{"compound": "InGaAl₂N₄", "space_group": "P3m1, No. 156", "system": "(112̄0)-oriented surface, 8.1 Å film", "method": "DFT (PBE)", "electron affinity [eV]": 4.18}
{"compound": "As₂Sb₂SeTe₄S", "system": "2D form", "method": "PBEsol+D3(BJ)", "remark": "doubtful", "electron affinity [eV]": 4.75}
{"compound": "LiOH", "space_group": "P4/nmm, No. 129", "method": "r²SCAN+D3(BJ)", "computed band gap [eV]": 5.04}
{"compound": "β-Si₃N₄", "measured": "formation enthalpy = -828 kJ/mol (powder, 298.15 K, fluorine combustion calorimetry)", "method": "r²SCAN+D3(BJ)", "formation energy [eV per atom]": -1.34}
{"compound": "PdPtSbI", "space_group": "P3m1, No. 156", "system": "(112̄0)-oriented surface, 6.3 Å film", "method": "PET-OMAD-S (machine-learned potential)", "surface energy [J/m²]": 0.43}
{"compound": "Co₃NiSi₈", "space_group": "Cmmm, No. 65", "system": "neutral native cobalt interstitial, 24-atom cell, from the pure elements", "method": "SevenNet-l3i5 (machine-learned potential)", "formation energy [eV]": 0.15}
{"compound": "TaSnS3Se", "space_group": "Pm", "system": "Sb substituting for Sn, 1 in 4", "method": "vdW-DF-C09", "density of states within about 0.4 eV of the Fermi level [states/eV per atom]": 0.283}
{"compound": "Sn3GeSi8", "space_group": "Cm", "method": "GFN1-xTB (tight binding)", "volume [Å³ per atom]": 24.4}
{"compound": "rutile VO₂", "space_group": "P4₂/mnm, No. 136", "system": "(1 0 0)-oriented surface, 9.2 Å film", "measured": "VO2 (P21/c): work function = 4.81 eV", "method": "DFT (PBE)", "work function [eV]": 5.75}
{"compound": "SrPtAs", "space_group": "P63/mmc", "system": "Ga substituting for As, 1 in 8", "method": "DFT (PBE)", "lattice constant a [Å]": 4.309, "lattice constant c [Å]": 9.038, "mean distance from the doped site to its 3 nearest neighbours [Å]": 2.474, "change in volume per atom [%]": 0.089}
{"compound": "SnSi₅C₆", "space_group": "P3m1, No. 156", "system": "neutral native carbon interstitial, 36-atom cell, from the pure elements", "method": "PBE+D3", "remark": "doubtful: it includes the strain energy of another functional's geometry", "formation energy [eV]": 5.06}
{"compound": "Cs₂PtCl₆", "space_group": "Fm3̄m, No. 225", "system": "neutral lithium interstitial defect, 36-atom cell, from the pure elements", "method": "SevenNet-0 (machine-learned potential)", "formation energy [eV]": -2.42}
{"compound": "Heusler MnAu₂Al", "method": "DFT (PBE)", "remark": "doubtful: it includes the strain energy of another functional's geometry", "formation energy [eV per atom]": -0.29}
{"compound": "Hf₂ZrTi₃H₆", "space_group": "Pm, No. 6", "method": "SevenNet-l3i5 (machine-learned potential)", "shear modulus (Hill average) [GPa]": 20.57, "Young's modulus (Hill average) [GPa]": 58.59, "highest zone-centre vibration of the computed cell [cm⁻¹]": 1825, "energy of mixing from ZrTiH2 and HfTiH2 in the Pm structure [meV/atom]": 1.676}
{"compound": "Al₂NP", "space_group": "P3m1, No. 156", "system": "(112̄0)-oriented surface, 3.5 Å film", "method": "HSE06 hybrid DFT", "computed smallest direct gap [eV]": 3.668}
{"compound": "LiBiO₃", "space_group": "R3̄c, No. 167", "measured": "LiBiO3 (Pccn): optical gap = 1.7 eV (diffuse reflectance)", "method": "DFT (PBEsol)", "computed smallest direct gap [eV]": 0.515}